Calculated properties

Crystal, Symmetry, System, Method, Remark, Result, observed
Pb₂GeS₄, "P2₁/m, #11", -, DFT-PBEsol, -, V/N 24.0 Å³/atom, Pb2GeS4 (P21/c): volume 25.22 Å³/atom (diffraction)
CdGePAs, Pc, -, Hartree-Fock, doubtful: it includes the strain energy of another functional's geometry, energy relative to the ordered Cc structure 1.113 meV per atom, -
Fe₇Ni, "Pmmm, #47", -2.25% biaxial strain in the (001) plane, DFT-r2SCAN, -, longest Ni bond length in the first coordination shell 2.482 Å; (001) out-of-plane strain 1.768 %, -
RbKPb₂P₂, "P3m1, #156", on the lattice of RbKPb2As2, DFT-PBEsol, -, mh* (harmonic average over directions) 0.502 mₑ, -
Ba2Pt4CuGe3, P-4m2, -, DFT-r2SCAN, -, V/N 20.6 Å³/atom, -
TaWV₂S₈, "Pmm2, #25", spins alternating (010) planes, rev-vdW-DF2, -, magnetic moment 0.10 Bohr magnetons per atom, -
Nb₂CoAl₄, "Cm, #8", spins ferromagnetic, r²SCAN+rVV10, doubtful: it includes the strain energy of another functional's geometry, enthalpy of formation -0.26 eV atom⁻¹, -
Ca₂ZrPdO₆, "Fm3̄m, #225", -, TASK, doubtful, average electron effective mass 0.36 mₑ, -